DFT results

- Li$_{7}$Zn$_{4}$InSi$_{4}$S$_{16}$ [P2, monoclinic]: r2SCAN calculated bandgap 0.51 eV
- Ba$_{2}$Bi$_{2}$O$_{5}$ [Pnma, orthorhombic]: HSE06 calculated bandgap 3.23 eV
- BiMg$_{2}$ScMo$_{6}$O$_{24}$ [Pc, monoclinic]: HSE06 calculated bandgap 3.21 eV
- Mg3Cd4S7 [P63]: HSE06 calculated bandgap 3.13 eV
- CaLaAl$_{3}$O$_{7}$ [P2$_{1}$, monoclinic]: HSE06 calculated bandgap 6.02 eV
- Cd2TeS [Pna21]: HSE06 calculated bandgap 1.78 eV
- Na2ZrSnTe4 [P2/c]: DD-r²SCANH with spin-orbit coupling calculated bandgap 1.02 eV
- cubic hafnium(IV) nitride [I-43d, cubic]: r²SCANh calculated bandgap 1.96 eV [observed: band gap = 1.8 eV (at an unstated temperature, by x-ray absorption and emission)]
- GeMo$_{3}$O$_{8}$ [P6$_{3}$mc, hexagonal]: HSE06 calculated bandgap 3.14 eV
- La$_{3}$GaHf$_{5}$Se$_{3}$S$_{10}$ [C2/m, monoclinic]: r2SCAN calculated bandgap 0.00 eV
- As2S3 [P63cm]: HSE06 calculated bandgap 2.33 eV [observed: As2S3 (monoclinic, P21/c): band gap = 2.5 eV]
- ZrOsTe [F-43m, cubic]: HSE06 calculated bandgap 0.81 eV
- boron oxide-I: PBE0 calculated bandgap 9.18 eV [observed: band gap = 9.0 eV (α, hexagonal)]
- Cd$_{7}$InP$_{16}$ [P1, triclinic]: r²SCANh calculated bandgap 0.51 eV
- ThPt$_{2}$As [Pnma, orthorhombic]: r2SCAN calculated bandgap 0.00 eV
- MgIn2HfSe4 [P2/m]: r²SCAN+rVV10 calculated bandgap 0.00 eV
- In$_{12}$SnSi$_{11}$Se$_{36}$ [P3m1, trigonal]: HSE06+D3 calculated bandgap 1.52 eV
- Tm$_{3}$AlO$_{6}$ [Cmc2$_{1}$, orthorhombic]: HSE06 (remark: 4f levels left out) calculated bandgap 6.01 eV
- NiRu$_{15}$Si$_{16}$ [Fm-3m, cubic]: r2SCAN calculated bandgap 0.00 eV
- Ga2S3 [R-3m]: HSE06 calculated bandgap 1.01 eV [observed: Ga2S3 (Cc): band gap = 3.4 eV]
- arsenic dioxide [P2$_{1}$, monoclinic]: HSE06 calculated bandgap 5.20 eV
- AgAl27Sn14Te14 [P1]: HSEsol calculated bandgap 0.85 eV
- CsNa$_{2}$Sb [Pmmn, orthorhombic]: HSE06+D3 calculated bandgap 1.29 eV
- Sc$_{7}$IrBr$_{12}$ [R-3, rhombohedral]: HSE06 calculated bandgap 0.48 eV
- Bi$_{8}$Mo$_{7}$Se$_{12}$S$_{14}$ [R3, rhombohedral]: r²SCAN+rVV10 calculated bandgap 0.59 eV
- Ta$_{2}$SiTe$_{4}$ [P-1, triclinic], start: HSE06: GW (G0W0@HSE06) calculated bandgap 0.30 eV
- Pt2GaGe [P21]: r2SCAN calculated bandgap 0.00 eV
- Mo$_{31}$Rh$_{5}$Al$_{4}$ [P4/mmm, tetragonal]: r2SCAN calculated bandgap 0.00 eV
- Y2MgTe4 [R-3m]: HSE06 calculated bandgap 1.80 eV
- rhombohedral YOF [R-3m]: DD-RSH-CAM with spin-orbit coupling calculated bandgap 8.53 eV [observed: band gap = 7.2 eV (powder)]
- La$_{6}$Rh$_{5}$ [Amm2, orthorhombic]: r2SCAN calculated bandgap 0.00 eV
- CsGaSe$_{2}$-mC64: HSE06 calculated bandgap 2.89 eV